orthorhombic ZrSnO4 (Cmmm); r2SCAN+rVV10; shear modulus: 98 GPa; Young's modulus: 254 GPa
monoclinic Rb2Gd2Sb2Se9 (C2/m); r2SCAN+rVV10; shear modulus: 16 GPa; Young's modulus: 41 GPa
monoclinic Ti3V3Ge5 (C2/m); DFT-r2SCAN; shear modulus: 109 GPa; Young's modulus: 264 GPa
K2CuTaSe4 (Fddd); DFT-r2SCAN; shear modulus: 9 GPa; Young's modulus: 24 GPa
Fe3Co4Al (Im-3m); DFT-r2SCAN; shear modulus: 121 GPa; Young's modulus: 302 GPa
GdAu2 (I4/mmm); DFT-r2SCAN; shear modulus: 34 GPa; Young's modulus: 91 GPa
orthorhombic Ca2BeAsP (Cmc2_1); r2SCAN+rVV10; shear modulus: 34 GPa; Young's modulus: 84 GPa
orthorhombic Sm2CuAs3O (Pnma); DFT-r2SCAN; shear modulus: 46 GPa; Young's modulus: 118 GPa
tetragonal Mg2Rh (I4/mmm); r2SCAN+rVV10; shear modulus: 49 GPa; Young's modulus: 120 GPa
monoclinic Na2CoGeO4 (Pc); r2SCAN+U; shear modulus: 27 GPa; Young's modulus: 73 GPa
chalcopyrite AgAlSe2; r2SCAN+rVV10; shear modulus: 16 GPa; Young's modulus: 44 GPa
C11b NbSi2; DFT-r2SCAN; shear modulus: 141 GPa; Young's modulus: 335 GPa; vs expt.: NbSi2 (P6222): shear modulus 153.2 GPa (single crystal, resonant ultrasound spectroscopy), Young's modulus 362.8 GPa
cubic (NH4)2NaInF6 (Fm-3m); DFT-r2SCAN; shear modulus: 24 GPa; Young's modulus: 62 GPa
triclinic Ca8La8Co7MnNb8O48 (P1); r2SCAN+U; shear modulus: 67 GPa; Young's modulus: 176 GPa
orthorhombic BiSbS3 (Pnma); r2SCAN+D4; shear modulus: 15 GPa; Young's modulus: 39 GPa
monoclinic Y2RhSi2 (C2/m); DFT-r2SCAN; shear modulus: 72 GPa; Young's modulus: 177 GPa
tetragonal Pt3Cd2 (P4/m); DFT-r2SCAN; shear modulus: 52 GPa; Young's modulus: 143 GPa
hexagonal YAgPb (P-62m); DFT-r2SCAN; shear modulus: 36 GPa; Young's modulus: 92 GPa
orthorhombic ErWB4 (Pbam); DFT-r2SCAN; shear modulus: 208 GPa; Young's modulus: 483 GPa
tetragonal SrAu5Hg (I-4m2); DFT-r2SCAN; shear modulus: 16 GPa; Young's modulus: 46 GPa
triclinic Li2Mn5Si5O16 (P1); r2SCAN+U; shear modulus: 24 GPa; Young's modulus: 63 GPa
UTaC2 (I41/amd); r2SCAN+rVV10; shear modulus: 97 GPa; Young's modulus: 259 GPa
monoclinic Na2UTe2O10 (C2/m); r2SCAN+rVV10; shear modulus: 39 GPa; Young's modulus: 96 GPa
YMoB4 (Pbam); DFT-r2SCAN; shear modulus: 200 GPa; Young's modulus: 460 GPa